Computed values

Task: estimate the PBE result for the (100) surface of Ta2Se (P4/nmm) (5.0 Å film).
Answer: theoretical bandgap 0.00 eV
As measured, bulk Ta2Se (P4/nmm) has a band gap of 0 eV (a metal, no gap).

Task: estimate the PBE result for orthorhombic ZnSiN2 (Pna21).
Answer: theoretical bandgap 3.20 eV

Q: What does HSE06 give for a 2D sheet of titanium zirconium tin sulfide TiZrSnS6?
A: The theoretical bandgap is 1.59 eV.

Task: estimate the PBE result for a (1 1 1) slab of Ge-I (16.6 Å thick hydrogen-passivated film).
Answer: theoretical bandgap 0.19 eV

Q: What does r2SCAN give for the (11-20) surface of AuCrS2 (R-3m) (7.1 Å film)?
A: The theoretical bandgap is 0.67 eV.

Q: What does HSE06@PBE give for a (0 1 0) slab of SiO2 (Cc) (8.8 Å thin film)?
A: The theoretical bandgap is 3.54 eV.
In experiments on bulk SiO2 (amorphous), the band gap is 8.8 eV (photoconductivity threshold taken as the gap).

Task: estimate the HSE06@PBE result for a 2D sheet of Zn6P3ICl2.
Answer: theoretical bandgap 1.41 eV

Task: estimate the HSE06@PBE result for a (0 1 0) slab of indium gallium aluminum nitride InGaAlN3 (Cm) (9.8 Å thin film).
Answer: theoretical bandgap 2.35 eV

Task: estimate the PW91 result for a (1 1 0) slab of niobium phosphide NbP (I41md) (5.9 Å thin film).
Answer: theoretical bandgap 0.00 eV
In the lab, bulk NbP (non-centrosymmetric tetragonal, I41md) shows a band gap of 0 eV (metallic, no gap).

Task: estimate the HSE06@PBE result for a sheet of ZrPtS2Se2 (Pm) (1 layer).
Answer: theoretical bandgap 1.16 eV

Q: What does PBE0@PBE give for Ge2N2O (Cmc21)?
A: The theoretical bandgap is 4.83 eV.

Task: estimate the HSEsol result for the (110) surface of zinc-blende GaAs (F-43m) (8.0 Å film).
Answer: theoretical bandgap 1.61 eV
Experiment gives bulk GaAs (F-43m) a band gap of 1.43 eV (bulk).

Q: What does HSE06@PBE give for a 2D sheet of MoSTe?
A: The theoretical bandgap is 1.59 eV.

Q: What does HSE06@PBE give for TaPO5 (P4/nmm)?
A: The theoretical bandgap is 5.66 eV.

Task: estimate the HSE06@PBE result for a (11-20) slab of B2CS (R3m) (8.7 Å thin film).
Answer: theoretical bandgap 1.45 eV

Task: estimate the r2SCAN result for 3C-GaP.
Answer: theoretical bandgap 1.90 eV
In experiments on it, the band gap is 2.26 eV (300 K).